First-principles data

HSE06@PBE predicts that ideal β-cristobalite germanium(IV) oxide (Fd$\bar{3}$m, no. 227) has a computed direct band gap of 4.489 eV. Experimentally, GeO2 (rutile, P42/mnm) has a band gap of 4.68 eV (10 K, optical absorption).

DFT (LDA) gives AsAuISb (P3m1, no. 156) (under an applied pressure of 2 GPa) an electronic density of states near the Fermi level (within about 0.4 eV) of 0.463 states/eV per atom.

MACE-MPA-0 (machine-learned potential) predicts that GaNa$_2$ (I4/mcm, no. 140) has an E$_f$ of -0.05 eV/atom.

MACE-MPA-0 (machine-learned potential) gives LiO$_2$P (R$\bar{3}$m, no. 166) (remark: without LO-TO splitting) a top zone-centre optical mode of 496 cm⁻¹.

vdW-DF-cx predicts that ordered W$_{0.5}$Mo$_{0.5}$NBr (P$\bar{6}$m2, no. 187) has an E$_f$ of -0.13 eV/atom.

DFT (LDA) predicts that Heusler FeRu$_2$Si (constrained to the Ru$_2$GeSi lattice) has a magnetic moment per atom of 0.87 Bohr magnetons per atom.

SCAN predicts that ordered Hf$_{0.4}$Zr$_{0.2}$Ti$_{0.4}$N (I4/mmm, no. 139) (under biaxial strain of +1.5% in the (001) plane) has an electronic density of states near the Fermi level (within about 0.2 eV) of 0.406 states/eV per atom.

DFT-PBEsol predicts that AlN$_5$Sc$_3$Y (R3m, no. 160) has an atomic volume of 11.2 Å³ per atom.

DFT-r2SCAN gives NbSi$_8$Ti$_3$ (Pmm2, no. 25) (remark: doubtful: it includes the strain energy of another functional's geometry) an E$_f$ of -0.51 eV/atom.

MACE-MPA-0 (machine-learned potential) gives CN$_3$Nb$_3$Ta (R3m, no. 160) an E$_f$ of -0.87 eV/atom.

DFT-PBE predicts that ordered In$_{0.4}$Al$_{0.6}$Sb (R3m, no. 160) has a computed bandgap energy of 0.35 eV.

DFT-PBE gives anatase (titanium(IV) oxide) (under biaxial strain of +3% in the (001) plane) an atomic volume of 11.9 Å³ per atom. In the lab, unstrained TiO2 (I41/amd) shows a volume of 11.36 Å³/atom (diffraction).

SCAN gives face-centered cubic palladium an atomic volume of 14.8 Å³ per atom. When it is measured, the volume is 14.75 Å³/atom (diffraction).

DFT-r2SCAN gives InN$_2$Y (P2$_1$/m, no. 11) (under biaxial strain of +3% in the (010) plane) an atomic volume of 14.3 Å³ per atom.

r²SCAN+D4 predicts that ILi$_3$S (R3, no. 146) has a m$_h$* (harmonic average over directions) of 0.771 m0, a Hill shear modulus of 17.20 GPa, a Hill Young's modulus E$_H$ of 42.71 GPa, an elastic stiffness coefficient c$_{11}$ of 49.68 GPa and an elastic stiffness coefficient c$_{12}$ of 12.74 GPa.

DFT-PBEsol gives C14 ScFe2 (P63/mmc) an electronic density of states near the Fermi level (within about 0.4 eV) of 0.941 states/eV per atom, an electron spin polarization in an energy window around E$_F$ of 5.04 % and a highest spin magnetic moment among all atomic sites of 1.519 μ_B.

DFT-PBEsol gives cubic PbZrO3 (Pm-3m) a computed direct band gap of 2.355 eV.

revPBE gives hexagonal barium dibromide (P$\bar{6}$2m, no. 189) a computed bandgap energy of 3.94 eV.

DFT-PBE predicts that ThCr2Si2-type As$_2$LaPd$_2$ has an atomic volume of 19.9 Å³ per atom.

DFT-PBE predicts that N$_7$NbTi$_6$ (R$\bar{3}$m, no. 166) (under uniaxial strain of -2.25% in the [0001] direction) has an atomic volume of 9.7 Å³ per atom.

PET-MAD-S 1.6+D3(BJ) (machine-learned potential) gives ordered Ge$_{0.5}$Si$_{0.5}$O$_2$ (P2$_1$/c, no. 14) (under uniaxial strain of +2.25% in the [001] direction) an energy relative to the unstrained structure of 4.659 meV/atom and a uniaxial normal stress (compression negative) of 7.801 GPa.

PET-OMat-S (machine-learned potential) predicts that GaMn$_6$N$_2$Zn (Fm$\bar{3}$m, no. 225) has an atomic volume of 10.9 Å³ per atom.

DFT-HSE06 gives ZrSiC2 (P3m1) a computed bandgap energy of 1.85 eV.

GFN1-xTB (tight binding) gives ordered In$_{0.125}$Ga$_{0.75}$Al$_{0.125}$N (P$\bar{4}$2m, no. 111) (under biaxial strain of -2.4% in the (001) plane) an atomic volume of 13.0 Å³ per atom.